DFT results

Formula; Space group; Case; Method; Remark; Result; measured
ordered Ta0.25Nb0.75P; C2; -; MACE-MPA-0 (machine-learned potential); -; volume 15.5 Å3/atom; -
BiSbSTe2; -; Sn substituting for Bi in a sheet, 1 in 4; DFT (PBE); -; vacuum work function 4.86 eV; -
CN2Ti2V; P-3m1; substitutional Bi on the vanadium site (Bi_V), 1 in 4; DFT (PBE); doubtful; substitution energy E_sub 7.41 eV; -
CMoN3Ti3; Amm2; substitutional Bi on the Mo site (BiMo), 1 in 4; PET-OMat-S (machine-learned potential); -; substitution energy E_sub 5.35 eV; -
ordered FeSn0.5Si0.5; P-6m2; -; DFT-LDA; -; total magnetic moment per atom 0.57 μB per atom; -
CdHgSSe; R3m; (11-20) surface, 8.4 Å film; DFT-LDA; -; electron affinity (EA) 4.81 eV; -
luzonite-type In0.25Ga0.75N; -; -; PET-MAD-S 1.6 (machine-learned potential); -; incompressibility 175 GPa; -
AlGaMgS4; R3m; two-dimensional crystal, 2 layers; SevenNet-l3i5+D3(BJ) (machine-learned potential); -; cleavage energy E_cl 0.59 J/m^2; -
FeCu4Al5; P4/mmm; (101) surface, 5.7 Å film; r2SCAN meta-GGA; doubtful; electronic DOS in a window of about ±0.2 eV centered on the Fermi energy 0.471 states/eV per atom; -
Al4CuPt; Cmme; (110) surface plane, 8.9 Å film; r2SCAN+rVV10; -; electronic DOS in a window of about ±0.2 eV centered on the Fermi energy 0.376 states/eV per atom; -
9R-zinc monosulfide; R3m; (11-20) surface plane, 3.7 Å film; DFT-LDA; -; electron affinity (EA) 3.37 eV; ZnS (phase not stated): electron affinity = 3.9 eV (300 K)
Ru (elemental ruthenium); -; (10-10) surface plane, 11.6 Å film; optB88-vdW; -; vacuum work function 5.16 eV; work function = 4.6 eV (single crystal, (10-10) face, recommended from several methods)
Ag2Se (disilver selenide); Cmcm; (100) surface plane, 4.6 Å film; HSE06@PBE; -; calculated band-gap energy 2.75 eV; bulk Ag2Se (orthorhombic, P212121): band gap = 0.15 eV
InGa2AlO6; Cm; neutral In-on-Ga antisite (6-fold site), 30-atom cell, from the pure elements; PW91; doubtful: it includes the strain energy of another functional's geometry; ΔE_f 0.67 eV; -
CaMg2; P63/mmc; Zr substituting for Ca, 1 in 12; DFT (PBEsol); -; electronic DOS in a window of about ±0.4 eV centered on the Fermi energy 0.729 states/eV per atom; -
CdI2-type stannic selenide; -; two-dimensional crystal, 3 layers; PBE+D3(BJ); -; "average nearest-neighbor distance ⟨d_NN⟩ 2.726 Å; thickness excluding van der Waals radii 15.24 Å; average spacing between neighboring layers 6.024 Å"; -
beta-Ge3N4; P63/m; -; DFT (PBEsol); -; "a 8.057 Å; unit-cell edge length c 3.085 Å; crystal density 5.246 g cm⁻³; average nearest-neighbor distance ⟨d_NN⟩ 1.837 Å; minimum interatomic distance 1.835 Å"; "a = 8.038, c = 3.074 Å (powder); Ge3N4 (hexagonal): density = 5.25 g/cm³ (powder, 298 K)"
InSbSe3; R3m; two-dimensional crystal, 2 layers; PBE+D3(BJ); doubtful; electron affinity (EA) 5.30 eV; -
NbS2Se2W; Pm; -; DFT (PBEsol); doubtful: it includes the strain energy of another functional's geometry; E_f -0.91 eV atom⁻¹; -
ordered Mg0.25Zn0.75S0.5Se0.5; P3m1; -; PET-OMat-S (machine-learned potential); -; volume 22.6 Å3/atom; -
Mo (molybdenum); -; -; r2SCAN meta-GGA; -; "electronic DOS in a window of about ±0.2 eV centered on the Fermi energy 0.568 states/eV per atom; average band velocity magnitude at E_F 8.330 10⁵ m/s"; -
ordered Hf0.4Zr0.2Ti0.4N; Imm2; (010) surface plane, 4.4 Å film; DFT (PBEsol); -; electronic DOS in a window of about ±0.2 eV centered on the Fermi energy 0.566 states/eV per atom; -
Ta2O5 (ditantalum pentoxide); Cmmm; (010) surface plane, 19.7 Å film; AM05; -; IP 5.31 eV; -
LuNbO4 (lutetium orthoniobate); P2/c; neutral Lu vacancy (VLu), 24-atom cell; DFT (PBEsol); -; "total magnetic moment per cell 2.996 μ_B; largest on-site spin moment 0.464 μ_B"; -
rock-salt lanthanum monoantimonide; -; neutral La vacancy (VLa), 32-atom cell, Sb-rich; DFT (PBEsol); doubtful: it includes the strain energy of another functional's geometry; ΔE_f 3.01 eV; -
Ga2SeS; Cm; sheet, 4 layers; r2SCAN+D3(BJ); doubtful; electron effective mass m* 0.38 m₀; -
ordered Sc0.75In0.25N; I4/mmm; neutral In vacancy (VIn), 32-atom cell, from the pure elements; MACE-MPA-0+D3(BJ) (machine-learned potential); -; ΔE_f 4.22 eV; -
ZnO (zinc monoxide); -; (10-10) surface plane, 5.6 Å film; DFT-LDA; doubtful: it includes the strain energy of another functional's geometry; γ_surf 1.19 J/m^2; -
AuPd; -; (11-20)-cut slab, about 8 Å thick ({110} on the underlying cubic axes); DFT (PBEsol); -; vacuum work function 5.16 eV; -
ordered Si0.5Ge0.5; Amm2; substitutional Ga on the Si site (GaSi) (next to 4 Ge), under -1.2% of biaxial strain in the (100) plane ({110} on the underlying cubic axes), 1 in 16; DFT (PBE); -; "a 4.005 Å; b-axis length 7.839 Å; unit-cell edge length c 11.08 Å; average distance from the impurity site to the 4 nearest atoms 2.440 Å; change in average atomic volume 0.182 %"; -
ordered Ge0.5Si0.5O2; Cmmm; (010) surface plane, 12.4 Å film; PBE+D3; doubtful: it includes the strain energy of another functional's geometry; γ_surf 1.19 J/m^2; -
Au3Mg2; P-3m1; Pb substituting for Mg, 25% Pb; DFT (PBE); -; electronic DOS in a window of about ±0.4 eV centered on the Fermi energy 0.345 states/eV per atom; -